NiAs-type CuSn (P63/mmc): calculated and measured properties

Volume. Calculations give 18.7 Å³/atom with HISS, 18.18 Å³/atom with HSEsol, 18.91 Å³/atom with HSE06, 18.59 Å³/atom with r2SCAN, 18.45 Å³/atom with PBE+D3(BJ)+SOC, 18.02 Å³/atom with TM, 19.35 Å³/atom with PBE, 18.11 Å³/atom with MS2, 19.77 Å³/atom with LAK, 19.37 Å³/atom with MACE-MPA-0 (machine-learned potential), 19.3 Å³/atom with SevenNet-l3i5 (machine-learned potential), 18.3 Å³/atom with PBEsol, 17.76 Å³/atom with LDA and 20.25 Å³/atom with GAM. In the lab it is 19.33 Å³/atom (diffraction).

Lattice constant c. Calculations give 4.936 Å with LDA, 5.008 Å with r2SCAN, 4.984 Å with PBEsol and 5.07 Å with PBE. Measurements give 5.086 Å (NiAs type), 5.096 Å (NiAs type, 298 K), 5.08 Å (NiAs type) and 5.1 Å (NiAs type (B8)).

Lattice constant a. Calculations give 4.119 Å with PBEsol, 4.198 Å with PBE, 4.141 Å with r2SCAN and 4.076 Å with LDA. In the lab it is 4.198 Å (NiAs type), 4.19 Å (diffraction) and 4.2 Å (NiAs type (B8)).